r2SCAN predicts that monoclinic ordered ReS0.5Se1.5 (#8) (remark: doubtful: it includes the strain energy of another functional's geometry) has a formation energy of -0.4 eV per atom. PBE+D3(BJ) gives hexagonal SeTeW (#187) (under biaxial strain of +3% in the (0001) plane) a hole mass (harmonic mean over directions) of 0.786 m_e, an energy relative to the unstrained cell of 22.55 meV/atom and a mean in-plane stress, positive in tension of 5.265 GPa. PBE gives Fe2CoNi (P4/mmm) a volume of 12 Å³ per atom. HSE06@PBE gives a sheet of ordered InSe0.5S0.5 a calculated smallest direct gap of 2.284 eV. PBE+D3(BJ) predicts that LiBiO2 (R-3m) has an electron effective mass of 0.36 electron masses. MACE-MPA-0 (machine-learned potential) gives tetragonal barium iron tantalate (#123) (+2.4% axial strain in the [100] direction) (remark: not the ground state) an energy relative to the unstrained cell of 4.867 meV/atom and a uniaxial stress, positive in tension of 4.520 GPa. PBE predicts that rhombohedral As2CoCuSi2 (#160) has a density of states within about 0.2 eV of the Fermi level of 0.552 states/eV per atom. rVV10 gives GeSb2Se2Te2 (R-3m) a volume of 29 Å³ per atom. PET-OMat-S+D3(BJ) (machine-learned potential) gives trigonal ordered HgS0.5Se0.5 (#156) a volume of 28 Å³ per atom. PBEsol gives monoclinic GeNi3Pd3Si2 (#6) (+1.5% axial strain in the [100] direction) a volume of 13 Å³ per atom. PBEsol predicts that hexagonal ordered W0.5Mo0.5N (#187) (under biaxial strain of -2.4% in the (0001) plane) has a density of states within about 0.4 eV of the Fermi level of 0.469 states/eV per atom, an energy relative to the unstrained cell of 25.24 meV/atom and a mean in-plane stress, positive in tension of -17.41 GPa. r2SCAN predicts that rhombohedral ordered AlP0.5As0.5 (#160) (under biaxial strain of +4.5% in the (0001) plane, other dimensions fixed) has an energy relative to the unstrained cell of 51.05 meV/atom and a mean in-plane stress, positive in tension of 7.646 GPa. GFN1-xTB (tight binding) predicts that rhombohedral ordered Ga0.5Al0.5Sb0.25As0.75 (#160) has a lowest optical phonon at the zone centre (negative if imaginary) of 25.43 cm⁻¹. PET-OMat-S (machine-learned potential) predicts that trigonal N4Ru3Ta (#164) has a volume of 11 Å³ per atom. PBEsol predicts that orthorhombic Nb2O8ScV (#21) (at the lattice parameters of ScAlNb2O8) has a calculated band gap of 0.0 eV. r2SCAN gives triclinic ordered Ga4Sn0.5Ge0.5O8 (#2) (under biaxial strain of -3% in the (010) plane, other dimensions fixed) a mean distance to the nearest neighbour of 1.837 Å, a shortest distance from Sn to its first shell of neighbours of 1.945 Å and a longest distance from Sn to its first shell of neighbours of 2.056 Å. WC predicts that NiSn4 (Ccce) (remark: doubtful) has a density of states within about 0.2 eV of the Fermi level of 0.388 states/eV per atom. CHGNet 0.3.0 (machine-learned potential) gives chalcopyrite magnesium silicon nitride (under biaxial strain of -2.4% in the (001) plane) a volume of 11 Å³ per atom. PBEsol gives monoclinic ordered CdGe0.5Si0.5N2 (#4) a hole mass (harmonic mean over directions) of 1.108 m_e. r2SCAN predicts that SnSiGe2 (Pm) (+1.5% biaxial strain in the (100) plane) has a volume of 25 Å³ per atom. PBEsol predicts that TiIn3O6 (R3) (+1.2% uniaxial strain along [11-20]) has a volume of 12 Å³ per atom. PBEsol predicts that CrMoN2 (P-3m1) (P-3m1 order with 62% unlike pairs) (remark: doubtful) has a calculated band gap of 0.0 eV. PBE predicts that ZnHgSeTe (Pmm2) has a formation energy of -0.4 eV per atom. PBEsol gives paratellurite (tellurium dioxide) (-2.4% axial strain in the [110] direction) a lowest optical phonon at the zone centre (negative if imaginary) of 58.25 cm⁻¹, a mean electronic relative permittivity of 6.233 and a long-wavelength refractive index (mean over directions) of 2.497. Measurements on unstrained TeO2 (P41212) find a refractive index of 2.26 (at 633 nm). Measurements on unstrained TeO2 (alpha, tetragonal paratellurite, P41212) find an electronic permittivity of 5.38 (single crystal, along c, 300 K, FT-IR reflectance). PBE gives rock-salt NaF (Fm-3m) (-2% biaxial strain in the (001) plane) a volume of 13 Å³ per atom. When unstrained NaF (Fm-3m) is measured, the volume is 12.49 Å³/atom (341 K, diffraction). LDA predicts that cubic HgLiP (#216) (remark: doubtful) has a longitudinal speed of sound in a polycrystal of 3.956 km/s, a transverse speed of sound in a polycrystal of 2.231 km/s and an elastic Debye temperature of 281.4 K. r2SCAN gives cubic rubidium manganese fluoride a volume of 15 Å³ per atom. PBEsol gives trigonal ordered Hg0.25Zn0.75Se (#156) a volume of 24 Å³ per atom. PW91 gives trigonal SSeTeZn3 (#156) (remark: without LO-TO splitting) a highest zone-center phonon of 300 cm⁻¹. SevenNet-l3i5 (machine-learned potential) gives monoclinic ordered NiGe0.125Si0.875 (#6) a formation energy of -0.5 eV per atom. LAK predicts that trigonal MoS2TaTe2 (#156) has a density of states within about 0.2 eV of the Fermi level of 0.521 states/eV per atom. PET-OMAD-S (machine-learned potential) gives tetragonal ordered W0.5Mo0.5O3 (#129) (P4/nmm chemical order, 33% hetero-pairs) a volume of 14 Å³ per atom.